Calculated properties

BaCu2PBr [No. 107], ε_biax = +2% in the (001) plane by PET-OMAD-S (machine-learned potential) → volume 23.2 Å³ per atom
LiC [No. 71] by DFT-PBE → volume 12.0 Å³ per atom [experimental value: volume 11.99 Å³/atom (diffraction)]
HfSiO4 [P21] by MACE-MPA-0 (machine-learned potential) → volume 20.4 Å³ per atom [experimental value: HfSiO4 (I41/amd): volume 10.73 Å³/atom (diffraction)]
Ta6O13 [No. 12], ε_biax = +1.6% in the (001) plane by DFT-PBEsol → volume 13.5 Å³ per atom